We ran LDA on the As_Te defect in La1 O2 Te1 Y1 [No. 107] (1 in every 5 substituted) (remark: doubtful: differences from other cells or methods may come from unequal k-meshes, smearings or other settings) and found that its largest spin moment on one atom is 0.056 μB.
When Ba2 Cr1 Mn1 O14 P4 [No. 1] is calculated with PBEsol, the largest spin moment on one atom is 4.026 μB and the energy of mixing from BaCrP2O7 and BaMnP2O7 in the P-1 structure is 2.383 meV/atom.
We ran HSE06 on a (110)-oriented surface of Ir1 Li4 O4 [No. 87] (film thickness 10.1 Å) (remark: not the ground state; doubtful: two programs disagree under PBEsol) and found that its largest spin moment on one atom is 1.519 μB.
We ran HISS on strontium cobalt tungstate (Sr2CoWO6) [No. 14] and found that its largest spin moment on one atom is 2.699 μB. When it is measured, the ordered moment is 2.35 μB (powder, for Co, 4 K, neutron diffraction).
When F4 Ni1 Sr1 [No. 36] is calculated with r2SCAN (remark: not the ground state), the largest spin moment on one atom is 1.758 μB.
When Ba1 Mn1 Se3 Zn1 [No. 63] is calculated with PBEsol (remark: not the ground state), the largest spin moment on one atom is 4.428 μB.
When a (110)-oriented surface of Cr1 F6 Na1 Rb2 [No. 225] (film thickness 11.9 Å) is calculated with r²SCAN+rVV10, the largest spin moment on one atom is 2.541 μB.
When a (001)-oriented surface of scheelite-type UGeO4 (film thickness 5.5 Å) is calculated with PBEsol, the largest spin moment on one atom is 1.968 μB.
When As1 Mn1 Se4 [No. 2] is calculated with HSE12s, the largest spin moment on one atom is 3.914 μB.
When the H_i (q = 0) defect in Ba1 F6 Ga1 Na1 [No. 149] (27-atom supercell) is calculated with LDA (remark: doubtful: differences from other cells or methods may come from unequal k-meshes, smearings or other settings), the largest spin moment on one atom is 0.238 μB.
We ran r²SCAN+SOC on a (11-20)-oriented surface of Cr1 Na1 Se2 [No. 160] (film thickness 3.7 Å) and found that its largest spin moment on one atom is 3.222 μB and its largest orbital moment on one atom, in size is 0.005 μB.
When a (001)-oriented surface of Ni1 O5 Ti2 [No. 63] (film thickness 14.8 Å) is calculated with PBEsol, the largest spin moment on one atom is 1.508 μB.
We ran r2SCAN on the Te_Nb defect in tetragonal yttrium niobate [No. 88] (25% Te doping) (remark: doubtful: the cells may differ in a second way, such as a distortion that only some of them made, so their differences needn't come from the stated change) and found that its largest spin moment on one atom is 0.195 μB.
When AgNi2AsO6 [R3] is calculated with SOGGA, the largest spin moment on one atom is 1.419 μB.
We ran HSE06 on the (100) surface of Co2AgCu [I4/mmm] (5.3 Å film) (remark: doubtful: the cells may be in different spin or electronic states, so their differences needn't come from the stated change) and found that its largest spin moment on one atom is 2.292 μB.
We ran HSE06 on a (001)-oriented surface of wolframite-type nickel molybdate (film thickness 4.9 Å) (remark: not the ground state) and found that its largest spin moment on one atom is 1.682 μB.